Calculated properties

When rhombohedral ordered Ga₀.₅Al₁.₅O₃ (R3̄, rhombohedral) is calculated with r2SCAN meta-GGA, the calculated VBM–CBM gap is 5.80 eV. In experiments on Ga0.5Al1.5O3 (alloy, R-3c), the band gap is 7.88 eV (film, XPS energy-loss onset).
We ran BEEF-vdW, on RPBE's structures on the (101) surface of Ni2B (I4/mcm) and found that its adsorption energy ΔE_H calculated with the BEEF-vdW functional is -0.18 eV.